Computed values

BaGe2P2 (I4/mmm, no. 139) was studied in RPBE, where its N(E) within ~0.2 eV of E_F equals 0.374 states/eV per atom.
Within PET-MAD-S 1.6 (machine-learned potential), Ge2Pb9C (P3m1, no. 156) is found to have an elastic modulus C44 of 11.08 GPa.
As measured, PtS (P42/mmc) has a volume of 18.36 Å³/atom (diffraction). PtS (P6_3/mmc, no. 194) was studied in PBEsol, where its mean atomic volume equals 16.2 Å³/atom.
In the lab, unstrained Cs (Im-3m) shows a volume of 110.45 Å³/atom (5 K, diffraction). Cs (Im-3m, no. 229) ((111)-plane biaxial strain: -3%) was studied in PBE+SOC, where its mean atomic volume equals 79.8 Å³/atom.
Within CHGNet 0.3.0 (machine-learned potential), HfNbCN (R3m, no. 160) (uniaxial strain ∥ [1-100]: -1.5%) is found to have a strain-induced change in total energy of 1.330 meV atom⁻¹ and a uniaxial stress σ (positive in tension) of -2.577 GPa.
Within GFN1-xTB (tight binding), TiPt3S6Se2 (P3m1, no. 156) ((0001)-plane biaxial strain: +1.2%) is found to have a N(E) within ~0.4 eV of E_F of 0.606 states/eV per atom, a strain-induced change in total energy of 1.368 meV atom⁻¹ and a ⟨σ_∥⟩ (tension positive) of 1.165 GPa.
Within SevenNet-0 (machine-learned potential), Sc2BiAlO6 (R3) is found to have a heat of formation of -2.77 eV atom⁻¹.
GeSi5N8 (R-3m, no. 166) was studied in r2SCAN (remark: doubtful: it includes the strain energy of another functional's geometry), where its heat of formation equals -0.94 eV atom⁻¹.
Within PBE, an ultrathin sheet of VSeTe (ε_xx = +3%, other strain components zero, x ∥ shortest lattice vector) is found to have a maximum local spin moment of 1.088 μB, a strain-induced change in total energy of 6.482 meV atom⁻¹ and a uniaxial stress (tension positive) of 1.984 N/m.
Nb2Co3Ag (R-3m, no. 166) was studied in MACE-MPA-0 (machine-learned potential), where its elastic modulus C44 equals 49.09 GPa, its Poisson's ratio (Voigt–Reuss–Hill average) equals 0.365, its v_L (polycrystal) equals 5.236 km s⁻¹, its v_t (polycrystal) equals 2.415 km s⁻¹ and its Debye temperature from elastic constants equals 335.5 K.
Within rSCAN, GeSnO3 (Pm-3m, no. 221) is found to have a mean atomic volume of 12.9 Å³/atom.
Within PBE, Zr2Ti2Fe5Ni3 (P6_3/mmc, no. 194) is found to have a unit-cell parameter a of 4.873 Å and a unit-cell parameter c of 15.72 Å.
Within r2SCAN, PtNiSi2 (P4mm, no. 99) is found to have a N(E) within ~0.2 eV of E_F of 0.231 states/eV per atom and a Fermi velocity averaged over the Fermi surface of 6.060 10⁵ m/s.
Ge2SiC (Pmm2, no. 25) (uniaxial strain ∥ [010]: +2%) was studied in PBE, where its mean atomic volume equals 16.5 Å³/atom.
Within r2SCAN, MnFeNi2 (I-4m2, no. 119) ((001)-plane biaxial strain: +1.2%) (remark: not the ground state) is found to have a net magnetization of 1.94 Bohr magnetons per atom.
Within r2SCAN, Si4C (Cm, no. 8) ((0001)-plane biaxial strain: +1%) is found to have a maximum first-shell bond length around carbon of 2.135 Å.
Within rVV10, an ultrathin sheet of C (-1.5% in-plane biaxial strain) (remark: doubtful) is found to have a workfunction of 4.16 eV.
Mg2Zn3S5 (R3m) (-3% biaxial strain in the (0001) plane) was studied in PBE, where its hole conductivity effective mass (directional harmonic mean) equals 0.524 m_e.
CdO (P4_2/mnm, no. 136) was studied in PBEsol, where its elastic modulus C44 equals 14.14 GPa and its Poisson's ratio (Voigt–Reuss–Hill average) equals 0.429.
LiCuAsCl (Pmmn, no. 59) (at the lattice parameters of LiAgAsCl) was studied in PBEsol, where its calculated bandgap equals 0.00 eV.
Within PBE+D3(BJ), Sn4S7Se (P3m1, no. 156) (uniaxial strain ∥ [0001]: +4.5%) is found to have a hole conductivity effective mass (directional harmonic mean) of 0.500 m_e, a strain-induced change in total energy of 3.222 meV atom⁻¹ and a uniaxial stress σ (positive in tension) of 0.966 GPa.
Within BLYP, NbMo3S7Se (P3m1, no. 156) (remark: doubtful: it includes the strain energy of another functional's geometry) is found to have a heat of formation of -0.75 eV atom⁻¹.
Within HSE06@PBE, KTlI2 (P4/mmm, no. 123) is found to have a calculated bandgap of 3.27 eV.
Al2O3 (Pna21) was studied in r2SCAN, where its maximum first-shell bond length around oxygen equals 2.242 Å.
Al4P3As (Amm2, no. 38) was studied in PET-OMAD-S (machine-learned potential), where its lowest zone-center optical phonon frequency (negative if imaginary) equals 76.62 cm⁻¹.
Within HSE06@PBE, HfSn3O6 (P4/mmm, no. 123) (under 2 GPa pressure) is found to have a calculated bandgap of 2.82 eV.
Sr3ReH7 (P6_3/mmc, no. 194) was studied in PET-OMat-S (machine-learned potential), where its mean atomic volume equals 15.6 Å³/atom.
Within optB86b-vdW+U, Cd2SSe (R3m, no. 160) is found to have a mean atomic volume of 27.2 Å³/atom.
Ba3Zr2SnO9 (P4/mmm, no. 123) was studied in MACE-MPA-0 (machine-learned potential), where its polycrystalline shear modulus in the Voigt-Reuss-Hill approximation equals 83.22 GPa, its E_VRH equals 208.8 GPa, its Poisson's ratio (Voigt–Reuss–Hill average) equals 0.255, its v_L (polycrystal) equals 6.362 km s⁻¹, its v_t (polycrystal) equals 3.650 km s⁻¹ and its Debye temperature from elastic constants equals 487.4 K.
Within PBEsol, BaFe2PAs (I4mm, no. 107) ((110)-plane biaxial strain: -1.5%) is found to have a N(E) within ~0.2 eV of E_F of 0.552 states/eV per atom, a strain-induced change in total energy of 5.115 meV atom⁻¹ and a ⟨σ_∥⟩ (tension positive) of -3.080 GPa.
NaBa3N (P63/mmc) (-1% biaxial strain in the (10-10) plane) was studied in PET-OMat-S (machine-learned potential), where its mean atomic volume equals 43.4 Å³/atom.
Experimentally, Si (Ia-3) has a band gap of 0.03 eV (BC8, direct). Within B3LYP, Si-III is found to have a calculated bandgap of 0.00 eV.